titanium(IV) selenide (TiSe2) in Pbcn, (001)-plane biaxial strain: -1.6% by rev-vdW-DF2 (remark: doubtful) → density of electronic states g(E) within roughly 0.4 eV on either side of the Fermi level 0.429 states/eV per atom
alpha-MgH2 in P42/mnm by PET-OMAD-S (machine-learned potential) → G_H 28.68 GPa, Hill Young's modulus E_H 72.99 GPa, second-order elastic constant C11 68.14 GPa, second-order elastic constant C12 47.52 GPa, second-order elastic constant C13 33.28 GPa, second-order elastic constant C33 124.4 GPa
ordered In0.4Ga0.6As0.8P0.2 in I-4m2 by PBEsol → lowest zone-centre optic mode frequency (negative when imaginary) 48.66 cm⁻¹, average κ_L at room temperature 18.47 W/(m·K), κ_L perpendicular to c at room temperature 21.00 W/(m·K), mean phonon thermal conductivity κ_ph at room temperature, excluding phonon-isotope scattering 18.61 W/(m·K)
ordered Sc0.25Ga0.25Al0.5N in P3m1, [0001] axis strained by -1.5%, remaining dimensions unchanged by mBEEF → calculated E_gap 3.5 eV
Tl3BiTe4 in I4/mmm by HSE06 → density of electronic states g(E) within roughly 0.2 eV on either side of the Fermi level 0.455 states/eV per atom
BaPtAu4 in Cmmm, under 2 GPa by PBEsol (remark: without LO-TO splitting) → top zone-centre optical mode 187 cm⁻¹
vanadium(IV) telluride (VTe2) in P63mc by r2SCAN+D3(BJ) (remark: without LO-TO splitting) → top zone-centre optical mode 267 cm⁻¹
Al2GeSe in I-42d, (001)-plane biaxial strain: +2% by LDA → calculated minimum direct energy gap 1.134 eV
galena (PbS) in Fm-3m by HSEsol → calculated E_gap 0.7 eV; vs observed: band gap 0.4 eV (bulk)
V2Pt3Pd in Pmm2 by vdW-DF-cx → density of electronic states g(E) within roughly 0.4 eV on either side of the Fermi level 0.739 states/eV per atom
Na2WO2F4 in C2/m by PBEsol (remark: doubtful) → electron effective mass m* 5.76 m₀
TiNi2 in Cmcm by SevenNet-0 (machine-learned potential) → lowest zone-centre optic mode frequency (negative when imaginary) 119.6 cm⁻¹
DyCoSi in P4/nmm by WC → net magnetization 1.6 μ_B/atom
Hf4TaW3Si4 in I-42m, (001)-plane biaxial strain: -2.25% by optB88-vdW (remark: doubtful) → density of electronic states g(E) within roughly 0.4 eV on either side of the Fermi level 0.433 states/eV per atom
ordered Ga0.25Al0.75N in Amm2, ε_biax = -1.5% in the (001) plane, all other strains zero by HSEsol → calculated minimum direct energy gap 4.449 eV; vs observed: Ga0.25Al0.75N (alloy, wurtzite, P63mc): band gap 5.25 eV (film, 300 K, deep-UV photoluminescence)
OsInO4 in P21/c by PBEsol → compression modulus 196 GPa